First-principles data

With PET-OMat-S (machine-learned potential), we obtain for tetragonal TiCo$_{5}$Pt$_{4}$ [P4/mmm] a mean atomic volume of 13 Å³/atom. Calculations on hexagonal Hf$_{6}$CoGa$_{2}$ [P$\bar{6}$2m] (P = 8 GPa) with r2SCAN yield a mean atomic volume of 18 Å³/atom. With PBEsol, we obtain for rhombohedral Ba$_{2}$IrNiZn$_{6}$ [R$\bar{3}$m] (-2% uniaxial strain parallel to [1$\bar{1}$00]) a mean atomic volume of 21 Å³/atom. Calculations on triclinic La$_{4}$Pd$_{3}$Rh [P$\bar{1}$] with r2SCAN yield a mean atomic volume of 25 Å³/atom. Calculations on hexagonal SrPdSb [P6$_{3}$/mmc] with PET-OMat-S (machine-learned potential) yield a mean atomic volume of 28 Å³/atom. Calculations on cubic SbTl$_{3}$ [Pm$\bar{3}$m] with MACE-MPA-0 (machine-learned potential) yield a mean atomic volume of 31 Å³/atom. Calculations on tetragonal Ag$_{2}$AlH$_{5}$ [P4/mmm] with SevenNet-l3i5 (machine-learned potential) yield a mean atomic volume of 11 Å³/atom. Calculations on tetragonal Tl$_{2}$SCl$_{4}$Br$_{2}$ [I4/mmm] with LDA yield a mean atomic volume of 24 Å³/atom. Calculations on monoclinic ordered GeSe$_{0.25}$Te$_{0.75}$ [Pm] (-0.8% uniaxial strain parallel to [100]) with r2SCAN+rVV10 yield a mean atomic volume of 26 Å³/atom. With HSE06, we obtain for tetragonal La$_{2}$CoLiC [P4/mmm] a mean atomic volume of 21 Å³/atom. With HISS, we obtain for SrPd2Si2 [P4/nmm] a mean atomic volume of 18 Å³/atom. Calculations on triclinic C$_{15}$Bi$_{2}$O$_{15}$W$_{3}$ [P$\bar{1}$] (P = 1 GPa) with rVV10 (remark: doubtful: the cell isn't fully relaxed) yield a mean atomic volume of 16 Å³/atom. In experiments on C15Bi2O15W3 (P-1) at ambient pressure, the volume is 17.61 Å³/atom (diffraction). Calculations on tetragonal Mn$_{2}$Zr$_{2}$CSi$_{2}$ [I4/mmm] with r2SCAN (remark: doubtful) yield a mean atomic volume of 15 Å³/atom. With GFN1-xTB (tight binding), we obtain for NbWMoS6 [P3m1] (-3% uniaxial strain along [11-20]) (remark: doubtful: it relaxed to a cell whose proportions differ from the given one's by over 8%) a mean atomic volume of 16 Å³/atom. With GAM, we obtain for tetragonal HgAl$_{2}$Po$_{4}$ [I$\bar{4}$] (under biaxial strain of +2% in the (001) plane) a mean atomic volume of 41 Å³/atom. Calculations on InScN2 [P-3m1] (P-3m1 order with 25% unlike pairs) with r2SCAN+rVV10 yield a mean atomic volume of 14 Å³/atom.